{"compound": "SnPbO2", "space_group": "I-4m2", "system": "V_O^{0} center (site 3 of 4), 32-atom cell", "method": "PBE", "calculated maximum gap around the Fermi energy [eV]": 0.369, "calculated energy of the lowest unoccupied state relative to the highest occupied state [eV]": 0.000}
{"compound": "Ge2SiN4", "space_group": "R3m", "system": "C_N center (site 4 of 4), 6.25% C", "method": "PBE+D3(BJ)", "remark": "doubtful", "calculated maximum gap around the Fermi energy [eV]": 1.342}
{"compound": "NaSbSeTe", "space_group": "Pmn21", "method": "PBEsol+D3", "remark": "doubtful: the k-points may have missed a band edge, or a crossing of bands", "calculated maximum gap around the Fermi energy [eV]": 0.368, "calculated energy of the lowest unoccupied state relative to the highest occupied state [eV]": 0.368}
{"compound": "GaInO3", "space_group": "R32", "system": "N_O center (next to 2 Ga and 2 In), 16.7% N", "measured": "undoped GaInO3 (β-Ga2O3 type, C2/m): band gap 3.3 eV (approximate)", "method": "PBE0@PBE", "remark": "doubtful", "calculated maximum gap around the Fermi energy [eV]": 2.079}
{"compound": "tantalum pentoxide", "space_group": "Cmmm", "system": "V_O^{0} center (site 3 of 3), 28-atom cell", "measured": "undoped Ta2O5 (phase not stated): band gap 4.0 eV", "method": "HSE06@PBE", "calculated maximum gap around the Fermi energy [eV]": 2.078, "calculated energy of the lowest unoccupied state relative to the highest occupied state [eV]": 2.078}
{"compound": "chalcopyrite AgGaS2", "space_group": "I-42d", "measured": "band gap 2.73 eV (chalcopyrite, 300 K)", "method": "PBE", "calculated maximum gap around the Fermi energy [eV]": 1.152, "calculated energy of the lowest unoccupied state relative to the highest occupied state [eV]": 1.152}
{"compound": "lithium metaborate", "space_group": "P21/c", "system": "V_O^{0} center (3-fold site), 32-atom cell", "measured": "undoped LiBO2 (P21/c): optical gap 7.56 eV (vacuum-UV transmission cutoff)", "method": "HSE06@PBE", "calculated maximum gap around the Fermi energy [eV]": 5.275, "calculated energy of the lowest unoccupied state relative to the highest occupied state [eV]": 5.275}
{"compound": "CrNaSe2", "space_group": "R-3m", "system": "Te_Se center, 1 in 14", "method": "r2SCAN", "calculated maximum gap around the Fermi energy [eV]": 0.997, "calculated energy of the lowest unoccupied state relative to the highest occupied state [eV]": 0.997}
{"compound": "Ba2ZrTiO6", "space_group": "Fm-3m", "system": "Hf substituting for Ti, 1 in 4", "measured": "undoped Ba2ZrTiO6 (alloy, Pm-3m): band gap 3.3 eV (diffuse reflectance)", "method": "PBEsol", "calculated maximum gap around the Fermi energy [eV]": 2.428, "calculated energy of the lowest unoccupied state relative to the highest occupied state [eV]": 2.428}
{"compound": "KCuNb2O6", "space_group": "R32", "system": "neutral O vacancy (3-fold site), 40-atom cell", "method": "PBEsol", "calculated maximum gap around the Fermi energy [eV]": 0.646, "calculated energy of the lowest unoccupied state relative to the highest occupied state [eV]": 0.000}
{"compound": "Al4SbP3", "space_group": "P-43m", "system": "Si substituting for Sb, 1 in 4", "method": "mBJ", "calculated maximum gap around the Fermi energy [eV]": 1.296, "calculated energy of the lowest unoccupied state relative to the highest occupied state [eV]": 0.000}
{"compound": "3C-SiC", "space_group": "F-43m", "system": "Sb substituting for C, 1 in 27", "measured": "undoped SiC (3C, F-43m): band gap 2.2 eV (bulk)", "method": "PBEsol", "calculated maximum gap around the Fermi energy [eV]": 0.478, "calculated energy of the lowest unoccupied state relative to the highest occupied state [eV]": 0.000}